monoclinic V2CdCl6 (space group C2/m), Nb dopant on a vanadium site (Nb_V), on 1 of 6 sublattice sites by r²SCAN+rVV10 (remark: not the ground state) -> max. atomic spin moment ms 2.617 μ_B
orthorhombic V11Ru (space group Immm) by PET-MAD-S 1.6 (machine-learned potential) (remark: without LO-TO splitting) -> ω_max(Γ) 266 cm^-1
hexagonal Ta3CN2 (space group P-6m2), O dopant on a C site (OC), on 1 of 8 sublattice sites by HSE -> near-Fermi-level density of states (DOS, window half-width ≈ 0.4 eV) 0.247 states/eV per atom
SiBiTe3 (space group R-3), sheet, 1 layer by HSE06+D3 -> electron band mass 0.14 m0
orthorhombic SrO2(100) surface (space group Immm), slab thickness = 18.9 Å by r²SCAN -> theoretical lowest direct bandgap 2.389 eV
TiMo2, film, in (110) orientation,, around 11 angstroms thick, outermost titanium swapped out for aluminum by r²SCAN -> near-Fermi-level density of states (DOS, window half-width ≈ 0.2 eV) 0.862 states/eV per atom
chalcopyrite MgSiAs2 (space group I-42d), Ag substituting for Si, 1 in 16 by r²SCAN+D3(BJ) -> theoretical widest gap in the density of states around EF 0.942 eV, theoretical energy gap between occupied and unoccupied states 0.125 eV; vs experiment: undoped MgSiAs2 (I-42d): band gap 1.83 eV
ZrReSe4, Bi dopant on a Re site (BiRe) in a sheet, on 1 of 6 sublattice sites by r²SCAN -> substitutional energy 0.02 eV